DFT results

Q: What does revTPSS give for LaCu5 [P6/mmm] (same cell size and shape as LaCo5)?
A: The density of states within about 0.2 eV of the Fermi level is 0.706 states/eV per atom.

Task: estimate the r2SCAN meta-GGA result for Ni2RhAl3 [P4/mmm].
Answer: theoretical band gap 0.00 eV

Task: estimate the MACE-MPA-0 (machine-learned potential) result for MnFeCoNi [P3m1].
Answer: volume 11.0 Å³/atom

Task: estimate the HSE06@PBE result for ordered Sn0.25Si0.75C [P3m1].
Answer: theoretical smallest direct gap 3.582 eV

Q: What does DFT (PBE) give for Ru2Co3Ni5 [P-6m2]?
A: The density of states within about 0.2 eV of the Fermi level is 1.573 states/eV per atom, the spin polarisation near the Fermi level is -51.74 % and the largest spin moment on one atom is 1.509 μB.

Q: What does DFT (PBEsol) give for Ti4AlSiC2 [Pm] (at 20 GPa)?
A: The lattice constant a is 4.573 Å, the lattice constant b is 2.910 Å, the lattice constant c is 7.149 Å, the density is 4.760 g/cm³, the mean distance to the nearest neighbour is 2.104 Å and the shortest distance from C to its first shell of neighbours is 1.995 Å.

Q: What does DFT (PBE) give for Zr4Al2CN [P-31m] (remark: doubtful: it includes the strain energy of another functional's geometry)?
A: The energy relative to the P-3m1 order is -17.49 meV/atom.

Task: estimate the r2SCAN meta-GGA result for Hg3SnS2Te2 [P4/mmm].
Answer: density 8.379 g/cm³, mean distance to the nearest neighbour 2.875 Å, lattice constant a 4.119 Å, lattice constant c 12.14 Å and mean distance from the Hg site to its 6 nearest neighbours 2.948 Å

Q: What does DFT (PBE) give for PbTiO4 [Cmmm] (+2.4% isotropic strain within the (001) plane)?
A: The theoretical smallest direct gap is 0.646 eV.

Q: What does AM05 give for RuCoSi4 [P4/mmm]?
A: The theoretical band gap is 0.00 eV.

Q: What does DFT (PBEsol) give for Ti6AlInC2 [Pmma] (+3% isotropic strain within the (100) plane)?
A: The density of states within about 0.4 eV of the Fermi level is 0.729 states/eV per atom, the energy relative to the unstrained cell is 23.74 meV/atom and the mean in-plane stress, positive in tension is 9.051 GPa.

Task: estimate the DFT (PBEsol) result for hexagonal close-packed nickel (uniaxial [1-100] strain of -0.8%).
Answer: density of states within about 0.2 eV of the Fermi level 1.981 states/eV per atom, spin polarisation near the Fermi level -83.08 %, largest spin moment on one atom 0.642 μB, energy relative to the unstrained cell 0.596 meV/atom and uniaxial stress, positive in tension -2.312 GPa
Measurements on unstrained Ni (fcc, Fm-3m) find an ordered moment of 0.6 μB (for Ni, 0 K, neutron diffraction).

Task: estimate the DFT-LDA result for CdMnTe2 [Cm] (+1.5% biaxial strain in the (001) plane).
Answer: magnetic moment 0.00 μB/atom

Q: What does DFT (PBE) give for Ba2RuSnO6 [P4/mmm]?
A: The magnetic moment is 0.19 μB/atom.

Task: estimate the DFT (PBE) result for InGaAl2O6 [Cm] (-3% uniaxial deformation along [100], cell otherwise fixed) (remark: doubtful).
Answer: hole mass (harmonic mean over directions) 0.882 m_e

Q: What does SevenNet-0 (machine-learned potential) give for AuBiSe2 [P3m1] (remark: doubtful: it relaxed to a cell whose proportions differ from the given one's by over 8%)?
A: The volume is 30.4 Å³/atom.

Task: estimate the vdW-DF-C09 result for zirconium disulfide (ZrS2) [P-3m1].
Answer: elastic constant C33 53.96 GPa, elastic constant C44 16.68 GPa and Poisson's ratio (Hill average) 0.213

Q: What does r²SCAN+rVV10 give for MgSn3O4 [P4mm] (remark: without LO-TO splitting)?
A: The highest zone-center phonon is 660 cm-1.

Task: estimate the GW (G0W0@PBE) result for LuTaO4 [P-4m2] (remark: doubtful).
Answer: theoretical band gap 2.28 eV

Task: estimate the PET-MAD-S 1.6 (machine-learned potential) result for TiSi4C5 [R3m].
Answer: shear modulus (Hill average) 135.8 GPa, Young's modulus (Hill average) 331.5 GPa, elastic constant C11 424.3 GPa, elastic constant C12 105.6 GPa, elastic constant C13 62.97 GPa and elastic constant C33 463.7 GPa

Task: estimate the HSE06@PBE result for hexagonal zinc selenide (+0.75% isotropic strain within the (0001) plane).
Answer: theoretical smallest direct gap 2.390 eV
Experimentally, unstrained ZnSe (wurtzite, P63mc) has a band gap of 2.8 eV.

Q: What does DFT-LDA give for HfSiC2 [P3m1] (remark: doubtful: it includes the strain energy of another functional's geometry)?
A: The formation energy is -0.05 eV/atom.

Q: What does DFT (PBE) give for ordered Ta0.25Nb0.75N [Pmm2]?
A: The theoretical band gap is 0.00 eV.

Q: What does r2SCAN meta-GGA give for KLuIrO4 [I4mm] (remark: doubtful: it includes the strain energy of another functional's geometry)?
A: The formation energy is -1.95 eV/atom.

Q: What does r2SCAN meta-GGA give for CdHgSTe [Pmm2] (remark: doubtful: the gap is so narrow that the bands may be inverted)?
A: The electron effective mass is 0.03 m_e.

Q: What does GFN1-xTB (tight binding) give for zinc-blende AlAs [F-43m] (at 3 GPa)?
A: The volume is 20.9 Å³/atom.
Experiment gives AlAs (F-43m) at ambient pressure a volume of 22.67 Å³/atom (diffraction).

Task: estimate the PET-OMat-S (machine-learned potential) result for R-phase bismuth ferrite (+2.4% isotropic strain within the (0001) plane).
Answer: volume 13.4 Å³/atom
Experimentally, unstrained BiFeO3 (R3c) has a volume of 12.40 Å³/atom (10 K, diffraction).

Task: estimate the DFT (PBEsol) result for ordered Sn0.25Ge0.125Si0.625 [R3m] (+1% isotropic strain within the (100) plane).
Answer: energy relative to the unstrained cell 2.146 meV/atom and mean in-plane stress, positive in tension 1.476 GPa

Task: estimate the DFT-LDA result for an atomically thin sheet of Bi5SbSe9.
Answer: electron affinity 5.42 eV

Q: What does PET-OMat-S (machine-learned potential) give for BaPbZr2O6 [P4/mmm] (uniaxial [110] strain of -3%)?
A: The volume is 14.7 Å³/atom.

Task: estimate the r2SCAN meta-GGA result for HfVN2 [P4/mmm] (remark: not the ground state; doubtful).
Answer: volume 10.6 Å³/atom

Task: estimate the rev-vdW-DF2 result for Zn3GeO4 [R3m] (-1% biaxial strain in the (0001) plane).
Answer: electron effective mass 0.16 m_e